Simulation summary

compound, experiment, functional, calculated least direct gap [eV], quasiparticle weight at valence top, quasiparticle weight at conduction bottom, calculated band gap with spin-orbit coupling [eV], calculated least direct gap with spin-orbit coupling [eV]
rhombohedral Ba₂BiTaO₆, "Ba2BiTaO6 (R-3): band gap 3.2 eV (film, 40 nm, optical absorption)", GW (G0W0 from r²SCAN), 4.02, 0.78, 0.81, 3.39, 3.44